* Mg3ZnO4 (R-3m), neutral vacant Mg site (Va_Mg) (site 2 of 2), 32 atoms per supercell: HSEsol computed largest energy gap near the Fermi level 4.199 eV, computed HOMO-LUMO energy gap ΔEHL 0.000 eV, total spin magnetic moment of the cell 1.992 μ_B, maximum local spin moment 0.262 μ_B
* LiMn2InTe4 (I-42m), neutral In-on-Mn antisite defect (In_Mn), 32 atoms per supercell: optB88-vdW (remark: doubtful: the moment doesn't fit the electron count, so bands are partly filled on this k-mesh) computed largest energy gap near the Fermi level 0.740 eV, computed HOMO-LUMO energy gap ΔEHL 0.000 eV
* Cu2Ga2SSe3 (C2), neutral vacant Ga site (Va_Ga), 32 atoms per supercell: rSCAN computed largest energy gap near the Fermi level 0.681 eV, computed HOMO-LUMO energy gap ΔEHL 0.000 eV [expt.: undoped CuGaS0.5Se1.5 (alloy, I-42d): band gap 1.87 eV (experimental value quoted from Samanta)]
* disilicon dinitride oxide (Cmc21): r2SCAN meta-GGA computed largest energy gap near the Fermi level 5.611 eV, computed HOMO-LUMO energy gap ΔEHL 5.611 eV
* Ba2SrTi3O9 (Pm), neutral Ti-on-Ba antisite defect (Ti_Ba) (site 2 of 2), 30 atoms per supercell: optB88-vdW (remark: doubtful: the moment doesn't fit the electron count, so bands are partly filled on this k-mesh) computed largest energy gap near the Fermi level 1.589 eV, computed HOMO-LUMO energy gap ΔEHL 0.000 eV
* Mo4S7Te (Pm), Re-for-Mo substitution (Re_Mo) (site 3 of 4), dopant: Re, 25%: r2SCAN meta-GGA computed largest energy gap near the Fermi level 0.298 eV, computed HOMO-LUMO energy gap ΔEHL 0.000 eV
* lead dichloride, freestanding sheet: HSE06 hybrid DFT computed largest energy gap near the Fermi level 4.035 eV, computed HOMO-LUMO energy gap ΔEHL 4.035 eV
* Cd4SSe3 (Cm), As substituting for Se (site 2 of 3), 16.7% As: SCAN computed largest energy gap near the Fermi level 0.884 eV, computed HOMO-LUMO energy gap ΔEHL 0.000 eV